DFT results

CdSn3O4 in I4mm, at 4 GPa
functional: HSE06+D3
unit-cell edge length a: 5.295 angstrom
cell parameter along the c axis: 8.844 angstrom
density: 7.132 g/cm3
average nearest-neighbor distance: 2.164 angstrom
shortest Cd–neighbor distance in the first coordination shell: 2.257 angstrom
longest Cd bond length in the first coordination shell: 2.257 angstrom

trigonal ZrSiC$_{2}$ in P3m1, #156, +1.5% biaxial strain parallel to (0001)
functional: GGA-PBEsol
effective mass of electrons: 0.32 m_e

cubic CoNaCs$_{2}$C$_{6}$N$_{6}$ in Fm$\bar{3}$m, #225
functional: r²SCAN
ΔH$_{f}$: -0.29 eV/atom

Cd6TiO8 in Fm-3m
functional: SevenNet-0 (machine-learned potential)
bulk modulus K: 125 GPa

C14H12Br4 in P-1, at 0.5 GPa
functional: rVV10
average volume per atom: 11.7 Å3/atom
expt.: C14H12Br4 (P-1) at ambient pressure: volume 12.28 Å³/atom (100 K, diffraction)

triclinic C$_{18}$H$_{10}$Cl$_{2}$O$_{2}$S$_{2}$ in P$\bar{1}$, #2
functional: r²SCAN+D3(BJ)
remark: doubtful: two programs disagree under rVV10
unit-cell edge length a: 3.826 angstrom
expt.: a = 3.861, b = 8.825, c = 11.232 Å (single crystal, 130 K, single-crystal X-ray diffraction, on the paper's own axes)

trigonal RhBaO$_{6}$Br in P312, #149
functional: MACE-MPA-0+D3(BJ) (machine-learned potential)
average volume per atom: 15.6 Å3/atom

orthorhombic intermetallic Nb$_{5}$In$_{3}$ in Cmmm, #65, cell parameters taken from Hf$_{5}$In$_{3}$
functional: PET-OMAD-S (machine-learned potential)
bulk modulus K: 85 GPa

rhombohedral ScTlS$_{2}$ (scandium thallium sulfide) in R$\bar{3}$m, #166
functional: MACE-MPA-0 (machine-learned potential)
lowest ω$_{opt}$(Γ) (< 0 if imaginary): 42.08 1/cm

tetragonal SnPb$_{4}$S$_{3}$Se$_{2}$ in I4/mmm, #139, under an applied pressure of 1 GPa
functional: r²SCAN
calculated band gap E$_{g}$: 0.30 eV

hexagonal CrP$_{2}$ (chromium phosphide) in P6$_{3}$/mmc, #194
functional: PET-OMat-S (machine-learned potential)
average volume per atom: 14.5 Å3/atom

Ag2SnSiTe4 in P1, +4.5% uniaxial strain along [010], other dimensions held
functional: GGA-PBEsol
E(ε) − E(0): 6.584 meV atom⁻¹
tension-positive uniaxial stress: 1.440 GPa

monoclinic Ga$_{3}$Al$_{5}$Sb$_{4}$As$_{4}$ in Cm, #8
functional: PET-MAD-S 1.6 (machine-learned potential)
ΔH$_{f}$: -0.19 eV/atom

cubic K$_{3}$SF in Pm$\bar{3}$m, #221
functional: r²SCAN
ΔH$_{f}$: -1.90 eV/atom

monoclinic CuSn$_{2}$Sb$_{3}$ (copper tin antimonide) in Cc, #9, under an applied pressure of 1 GPa
functional: GGA-PBEsol
N(E) within ~0.4 eV of E$_{F}$: 0.168 states/eV per atom

orthorhombic ZrNiGe (zirconium nickel germanide) in Pnma, #62
functional: PET-OMAD-S (machine-learned potential)
average volume per atom: 15.2 Å3/atom

MgSc2CSn in P4/mmm
functional: r²SCAN
average volume per atom: 18.1 Å3/atom

Ruddlesden-Popper TiSr$_{2}$O$_{4}$ in I4/mmm, #139, +1.5% biaxial strain parallel to (001)
functional: vdW-DF-cx
harmonic mean of the directional hole effective masses: 1.488 m_e
E(ε) − E(0): 4.974 meV atom⁻¹
average in-plane normal stress (+ tensile, − compressive): 3.884 GPa

fergusonite NbLaO$_{4}$ in C2/c, #15
functional: DSH
calculated band gap E$_{g}$: 6.73 eV
expt.: band gap 4.35 eV (monoclinic fergusonite, powder, UV-vis diffuse reflectance)

Cu2HgSnS4 in I-42m, -1.5% uniaxial strain along [100]
functional: GAM
average volume per atom: 22.9 Å3/atom

orthorhombic intermetallic TaRh in Pmma, #51
functional: GGA-PBEsol
average volume per atom: 15.4 Å3/atom

cubic NaTaF$_{6}$ (sodium tantalum fluoride) in Fm$\bar{3}$m, #225, +2% biaxial strain parallel to (111)
functional: TM
calculated band gap E$_{g}$: 6.54 eV

trigonal Sb$_{4}$TeSe$_{3}$Cl$_{4}$ in P3m1, #156, -0.8% biaxial strain parallel to (0001)
functional: rVV10
effective mass of electrons: 0.22 m_e

orthorhombic Ni$_{5}$Ge (nickel germanide) in Cmmm, #65
functional: GGA-PBEsol
ΔH$_{f}$: -0.19 eV/atom

ScB3N4 in P-43m
functional: SG4
arithmetic mean of the Voigt and Reuss shear moduli: 67.25 GPa
aggregate Young's modulus Y (VRH): 186.5 GPa
elastic stiffness constant C$_{11}$: 402.1 GPa
elastic stiffness constant C$_{12}$: 211.5 GPa
elastic stiffness constant C$_{44}$: 53.10 GPa

tetragonal perovskite TiBaO$_{3}$, +5.4% shear deformation between [100] and [001]
functional: SCAN
strong-absorption onset (α = 10 μm⁻¹): 3.372 eV
R(589 nm): 18.19 %
real refractive index (589 nm): 2.487
k at 589 nm: 0.000
real refractive index (193 nm): 1.914
k at 193 nm: 0.806
expt.: unstrained TiBaO3 (P4mm): refractive index 2.49 (at 514 nm)

trigonal Ga$_{3}$Cd$_{3}$Si$_{2}$SbO$_{14}$ in P321, #150
functional: HSE
strong-absorption onset (α = 10 μm⁻¹): 5.222 eV
R(589 nm): 8.171 %
real refractive index (589 nm): 1.801
k at 589 nm: 0.000
real refractive index (193 nm): 1.997
k at 193 nm: 0.315

rhombohedral MnK$_{2}$GeF$_{6}$ in R$\bar{3}$, #148, +1% biaxial strain parallel to (0001)
functional: PET-OMat-S (machine-learned potential)
E(ε) − E(0): 0.919 meV atom⁻¹
average in-plane normal stress (+ tensile, − compressive): 0.901 GPa

tetragonal intermetallic AgIn$_{5}$ in I4/mcm, #140
functional: SevenNet-l3i5 (machine-learned potential)
bulk modulus K: 38 GPa

rhombohedral Ge$_{3}$Si$_{4}$C$_{3}$ in R3m, #160, uniaxial strain ∥ [11$\bar{2}$0]: +3%
functional: GFN1-xTB (tight binding)
N(E) within ~0.2 eV of E$_{F}$: 0.081 states/eV per atom

cubic Sr$_{6}$TaSe$_{8}$ (strontium tantalum selenide) in Fm$\bar{3}$m, #225
functional: GGA-PBEsol
average volume per atom: 30.3 Å3/atom

RbAuH2S2 in Pm
functional: GGA-PBEsol
effective mass of electrons: 0.23 m_e